Simulation summary

Calculations on CO4Si (space group Cmmm) (at 2 GPa) with rev-vdW-DF2 yield an average volume per atom of 7.4 A^3/atom.
Calculations on L12 HfIr3 with GGA-PBE yield an electronic DOS in a window of about ±0.2 eV centered on the Fermi energy of 0.721 states/eV per atom, an average Fermi velocity of 4.804 10⁵ m/s, a Hill shear modulus of 157.2 GPa, a Young's modulus (Voigt–Reuss–Hill average) of 397.3 GPa, a second-order elastic constant C11 of 418.4 GPa and a second-order elastic constant C12 of 210.5 GPa.
With GGA-PBE, we obtain for Ba2O6SnTi (space group Pmm2) (-0.5% biaxial strain in the (010) plane) an average volume per atom of 14.0 A^3/atom.
Calculations on WNb2C3 (space group P-3m1) with GGA-PBE yield an average volume per atom of 11.0 A^3/atom.
With GGA-PBEsol, we obtain for Nb2FeNiS2 (space group Pm) (remark: doubtful) an electronic DOS in a window of about ±0.2 eV centered on the Fermi energy of 0.215 states/eV per atom.
Calculations on Hf5CN4 (space group I4/mmm) (-4.5% uniaxial strain along [110], other dimensions held) with GGA-PBEsol yield a calculated E_gap of 0.00 eV.
With GGA-PBE, we obtain for ZrMo3Fe3Ge6 (space group Cmm2) (remark: not the ground state) an electronic DOS in a window of about ±0.4 eV centered on the Fermi energy of 0.629 states/eV per atom, a spin polarization around the Fermi energy of -21.87 % and a maximum local spin moment of 2.237 μB.
Calculations on paratellurite (tellurium dioxide) (+0.8% biaxial strain in the (001) plane) with HSE06@PBE yield a calculated direct gap Eg,dir of 3.942 eV. In the lab, unstrained TeO2 (alpha-TeO2 (paratellurite), P41212) shows a smallest direct gap of 3.79 eV (powder, diffuse reflectance spectroscopy).
With SevenNet-0+D3(BJ) (machine-learned potential), we obtain for Li8PbO6 (octalithium plumbate) (space group R-3) (-1.6% uniaxial strain along [0001]) a ΔE vs. the undeformed cell of 0.923 meV atom⁻¹ and an axial stress under uniaxial loading (tensile positive) of -2.019 GPa.
With SevenNet-l3i5 (machine-learned potential), we obtain for FeO2Pb (space group P4/mmm) (remark: doubtful: it relaxed to a cell whose proportions differ from the given one's by over 8%) an average volume per atom of 14.9 A^3/atom.
Calculations on ZrNb3C2N2 (space group Pm) with r²SCAN yield a calculated E_gap of 0.00 eV.
With MEAM (force field), we obtain for CoCu (space group P-6m2) (-1.6% biaxial strain in the (10-10) plane) an average volume per atom of 11.4 A^3/atom.
With r²SCAN, we obtain for BiCuO2 (space group R-3m) an average volume per atom of 13.2 A^3/atom.
Calculations on MgCdTe2 (space group P-4m2) (+2.4% uniaxial strain along [001]) with PBE+D3(BJ) yield a calculated E_gap of 1.56 eV.
Calculations on SrMgSeTe (space group R3m) (on the lattice of BaMgSeTe) with revPBE+D3(BJ) yield a calculated direct gap Eg,dir of 1.908 eV.
With GGA-PBEsol, we obtain for Co9Ag2Cu (space group Pm) (+1.5% shear strain between [100] and [010]) an electronic DOS in a window of about ±0.4 eV centered on the Fermi energy of 0.965 states/eV per atom, a spin polarization around the Fermi energy of -60.99 %, a maximum local spin moment of 1.681 μB, a ΔE vs. the undeformed cell of 0.621 meV atom⁻¹ and a shear component of the stress tensor of 1.131 GPa.